DFT results

yttrium magnesium nickel oxide Y2MgNiO6 (P21/m)
functional: r2SCAN+U
net magnetic moment: 0.0 μB/atom

In4GaAs5 (P21)
functional: HSE06 hybrid DFT
calculated least direct gap: 0.54 eV
calculated band gap with spin-orbit coupling: 0.42 eV
density: 5.51 g/cm³
energy above competing phases: 13 meV/atom
lab value: In0.8Ga0.2As (alloy, zinc blende, F-43m): band gap = 0.51 eV (film, 300 K, photoluminescence), band gap = 0.56 eV (film, 77 K, photoluminescence)

strontium lead sulfide SrPbS2 (R-3m)
functional: HSE06 with spin-orbit coupling where it matters, at 300 K
density-of-states mass of the holes in HSE06: 0.38 mₑ

Bi3AsTe6 (R3m)
functional: HSE06+D3
volume: 31 Å³/atom

PdPtCdSn (Cmcm)
functional: DFT (PBEsol)
bulk modulus: 143 GPa

CeTh3O8 (Pm-3m)
functional: the study of doping limits (r2SCAN, against HSE06's band edges)
p-type doping limit above the valence-band top: 1.25 eV
n-type doping limit below the conduction-band bottom: -0.77 eV

KLaHf2Te2O12 (P-3)
functional: r2SCAN meta-GGA
net magnetic moment: 0.0 μB/atom

cesium gold silicide Cs2AuSi (I-42m)
functional: r2SCAN meta-GGA
density: 4.28 g/cm³
energy above competing phases: 59 meV/atom
cohesive energy: 2.57 eV/atom

cesium niobium oxide CsNb3O7 (Pnma)
functional: r2SCAN meta-GGA
density: 4.92 g/cm³
energy above competing phases: 79 meV/atom
cohesive energy: 6.33 eV/atom

barium strontium titanium oxide BaSrTiO4 (Pnma)
functional: an optimally tuned hybrid (PBE-based, with a spin-orbit correction)
calculated excess of the least direct gap over the band gap, by the optimally tuned hybrid: 0.11 eV

copper niobium oxide CuNb3O8 (Cmcm)
functional: r2SCAN meta-GGA
shear modulus: 15 GPa
Young's modulus: 40 GPa

Mg2GeTe4 (I-4), Ag interstitial
functional: r2SCAN+rVV10
volume that one added Ag atom takes up: 30.9 Å³
change of the cell's net moment with one Ag atom added: 0.00 μB